{"formula": "HfNbCrN3", "sg": "P3m1, #156", "case": "uniaxial [0001] strain of +2%", "xc": "SevenNet-l3i5 (machine-learned potential)", "volume [Å³/atom]": 11}
{"formula": "α-Ga2O3", "sg": "R-3c, #167", "case": "(0001) plane strained biaxially by +1.2%", "xc": "PET-OMat-S (machine-learned potential)", "volume [Å³/atom]": 10, "experimental value": "unstrained Ga2O3 (C2/m): volume = 10.44 Å³/atom (273 K, diffraction)"}
{"formula": "Sr2PdO3", "sg": "Immm, #71", "case": "(001) plane strained biaxially by +1.2%", "xc": "PET-OMat-S (machine-learned potential)", "volume [Å³/atom]": 16, "experimental value": "unstrained Sr2PdO3 (Immm): volume = 15.05 Å³/atom (diffraction)"}
{"formula": "AgF", "sg": "P63/mmc, #194", "xc": "PET-MAD-S 1.6 (machine-learned potential)", "volume [Å³/atom]": 18, "experimental value": "AgF (Fm-3m): volume = 14.89 Å³/atom (diffraction)"}
{"formula": "MgSc2SiO6", "sg": "P-6m2, #187", "case": "external pressure of 3 GPa", "xc": "PBE", "volume [Å³/atom]": 11}
{"formula": "AgGaTe2", "sg": "R3m, #160", "xc": "MACE-MPA-0 (machine-learned potential)", "volume [Å³/atom]": 32, "experimental value": "AgGaTe2 (I-42d): volume = 29.51 Å³/atom (diffraction)"}
{"formula": "CsCrTa2O7", "sg": "Pmc21", "xc": "PBE+U", "volume [Å³/atom]": 15}
{"formula": "D022 HfAl3", "sg": "I4/mmm, #139", "xc": "PBE", "volume [Å³/atom]": 17}
{"formula": "Pb4SnTe5", "sg": "C2/m", "case": "+1% biaxial strain in the (100) plane", "xc": "GFN1-xTB (tight binding)", "volume [Å³/atom]": 29}
{"formula": "RbBr", "sg": "P63/mmc, #194", "xc": "revPBE+D3(BJ)", "volume [Å³/atom]": 53, "experimental value": "RbBr (Fm-3m): volume = 40.65 Å³/atom (diffraction)"}
{"formula": "ordered ZnS0.75Se0.25", "sg": "Pm, #6", "xc": "Stillinger-Weber (force field)", "volume [Å³/atom]": 21}
{"formula": "cubic Ag2O", "case": "(001) plane strained biaxially by -0.5%", "xc": "PET-OMat-S (machine-learned potential)", "volume [Å³/atom]": 19, "experimental value": "unstrained Ag2O (Pn-3m): volume = 17.98 Å³/atom (diffraction)"}
{"formula": "ordered NiGe0.5Si0.5", "sg": "Pmn21, #31", "case": "(010) plane strained biaxially by -1%", "xc": "vdW-DF-C09", "volume [Å³/atom]": 13}
{"formula": "ScNbO4", "sg": "P-4m2", "case": "at 5 GPa", "xc": "PBEsol", "volume [Å³/atom]": 10}
{"formula": "HfWTe8", "sg": "P422, #89", "xc": "MACE-MPA-0 (machine-learned potential)", "volume [Å³/atom]": 30}
{"formula": "buetschliite (K2CaC2O6)", "case": "(0001) plane strained biaxially by -1.5%", "xc": "MACE-MPA-0 (machine-learned potential)", "volume [Å³/atom]": 14, "experimental value": "unstrained K2CaC2O6 (R-3m): volume = 13.80 Å³/atom (diffraction)"}
{"formula": "K2YAgBr6", "sg": "Fm-3m, #225", "xc": "MACE-MPA-0 (machine-learned potential)", "volume [Å³/atom]": 36}
{"formula": "SnGe", "sg": "P3m1", "xc": "r²SCAN", "volume [Å³/atom]": 29}
{"formula": "Ba2CrSeO6", "sg": "Fm-3m", "xc": "PBE+U", "volume [Å³/atom]": 13}
{"formula": "NbTi2Si2Ge", "sg": "P2/m, #10", "case": "(001) plane strained biaxially by +1.5%", "xc": "r²SCAN", "volume [Å³/atom]": 16}
{"formula": "ordered Sn0.5Ge0.5O2", "sg": "P-421m, #113", "xc": "rigid-ion Morse (force field)", "volume [Å³/atom]": 11}
{"formula": "ordered Si0.5Ge2.5N4", "sg": "I-4, #82", "case": "(001) plane strained biaxially by +0.75%", "xc": "PBEsol", "volume [Å³/atom]": 11}
{"formula": "TaNbSe5", "sg": "P1", "xc": "MACE-MPA-0+D3(BJ) (machine-learned potential)", "volume [Å³/atom]": 25}
{"formula": "GaN", "case": "uniaxial [11-20] strain of +1.5%", "xc": "PET-OMat-S (machine-learned potential)", "volume [Å³/atom]": 12, "experimental value": "unstrained GaN (P63mc): volume = 11.52 Å³/atom (diffraction)"}